ScIrMo2O8 in C2/m; r2SCAN+U; volume: 11 Å³ per atom
AgAl5S8 in P4332; DFT-HSE06; volume: 18 Å³ per atom
VSbO5 in P212121; DFT-r2SCAN; volume: 15 Å³ per atom
Ag3TaTe4 in I-42m; DFT-r2SCAN; volume: 32 Å³ per atom
LaYbTiN3 in C2/c; DFT-r2SCAN; volume: 15 Å³ per atom
Ni5Ge2Bi in P63/mmc; r2SCAN+rVV10; volume: 13 Å³ per atom
CoTe2 (cobalt ditelluride) in Pbcn; DFT-r2SCAN; volume: 22 Å³ per atom [lab value: CoTe2 (Pnnm): volume 21.60 Å³/atom (diffraction)]
BaSc3HfGeN3 in Cmcm; DFT-r2SCAN; volume: 17 Å³ per atom
zinc-blende germanium carbide in F-43m; DFT-r2SCAN; volume: 12 Å³ per atom
NaDyO2 in C2/c; r2SCAN+rVV10; volume: 13 Å³ per atom
NaZnHTe in P21/m; r2SCAN+rVV10; volume: 23 Å³ per atom
NaSrTaSiO6 in F-43m; DFT-HSE06; volume: 11 Å³ per atom